Calculated properties

Compound, Symmetry, Case, Method, Volume [Å³ per atom], lab value
L10 PdCu, P4/mmm, -, HSE06, 13.5, PdCu (Pm-3m): volume = 13.34 Å³/atom (diffraction)
Sr2Sn4Sb3As, "Cm, #8", -, PET-OMAD-S (machine-learned potential), 30.4, -
In6N2AsPSb2, "Cm, #8", -, PET-OMAD-S (machine-learned potential), 24.9, -
ZnCd3SeTe3, "Pmm2, #25", -, PBEsol, 30.9, -
Si3P4, "Fd-3m, #227", -, LDA, 16.6, -
VTi2Se6, "R-3, #148", -, rVV10, 21.9, -
SrAl2O4, Pnma, at 10 GPa, SevenNet-0 (machine-learned potential), 9.9, SrAl2O4 (P21) at ambient pressure: volume = 13.71 Å³/atom (diffraction)
K2HfNbO6, "Fm-3m, #225", -, PBEsol, 13.4, -
TeAsI, "P3m1, #156", -, SCAN+rVV10, 31.8, -
In6P2AsSb3, "P3m1, #156", -, r2SCAN, 30.8, -
ZrMo, "P4/nmm, #129", -, rev-vdW-DF2, 18.7, -
rhombohedral LAO, -, -, SCAN+rVV10, 10.8, volume = 10.85 Å³/atom (diffraction)
LaHgBiO, "P4/nmm, #129", -, r2SCAN, 24.2, -
Ba2CdTeO6, R-3, +1.2% biaxial strain in the (0001) plane, PBEsol, 14.7, -
VB3, "R-3m, #166", -, r²SCAN+SOC, 8.4, -
MoCo3Al2, "P4/mmm, #123", -, r2SCAN, 11.7, -